First-principles data

revPBE run on TiSe2, sheet, +0.5% biaxial strain in its plane finished: density of states within about 0.2 eV of the Fermi level = 0.223 states/eV per atom, energy relative to the unstrained cell = 0.479 meV/atom, mean in-plane stress, positive in tension = 0.416 N/m
GFN1-xTB (tight binding) run on SiC (R-3m), -0.8% uniaxial strain along [11-20] finished: computed smallest direct gap = 1.734 eV [measured: unstrained SiC (3C, F-43m): smallest direct gap = 6.0 eV (298 K)]
PBE run on wurtzite InN, (10-10) in-plane biaxial strain of -4.5% finished: computed band gap = 0.00 eV [measured: unstrained InN (P63mc): band gap = 0.7 eV (photoluminescence)]
PBEsol run on B3N2Sb (P3m1, #156) finished: density = 5.087 g/cm³, mean distance to the nearest neighbour = 1.697 Å, lattice constant a = 2.698 Å, lattice constant c = 9.437 Å, mean distance from the Sb site to its 4 nearest neighbours = 2.624 Å
rSCAN run on GePbSTe (R3m, #160) (remark: doubtful: it includes the strain energy of another functional's geometry) finished: energy of formation = -0.30 eV per atom
PBEsol run on O4SiZr (P-4m2, #115), lattice parameters set to ZrTiO4 values finished: computed smallest direct gap = 0.995 eV
GFN1-xTB (tight binding) run on Ge7Si (P3m1, #156) finished: lowest optical phonon at the zone centre (negative if imaginary) = 41.96 cm⁻¹
PBEsol run on Cu3N (Pm-3m), -1.2% uniaxial strain along [001] finished: density = 6.311 g/cm³, mean distance to the nearest neighbour = 1.884 Å, shortest distance from N to its first shell of neighbours = 1.870 Å, longest distance from N to its first shell of neighbours = 1.897 Å, mean transverse strain = 0.218 % [measured: unstrained Cu3N (Pm-3m): density = 5.84 g/cm³ (298 K)]
PBE run on anti-Ruddlesden-Popper Ca4OP2, (110) in-plane biaxial strain of +0.75% finished: computed band gap = 1.20 eV
PBE run on CaF2-type NiSi2 finished: volume = 13.5 Å³ per atom [measured: volume = 13.17 Å³/atom (diffraction)]
MACE-MPA-0 (machine-learned potential) run on Al2As3In (P3m1, #156), (0001) in-plane biaxial strain of -2% finished: volume = 24.5 Å³ per atom
PBEsol run on GeHfO4 (C2/m, #12) finished: elastic Debye temperature = 318.1 K